First-principles data

* cubic calcium fluoride, 4 GPa: PET-OMAD-S (machine-learned potential) (remark: without LO-TO splitting) highest zone-center phonon 340 cm-1 [experiment: CaF2 (fluorite, Fm-3m) at ambient pressure: highest zone-centre phonon 320 cm⁻¹ (Raman spectroscopy)]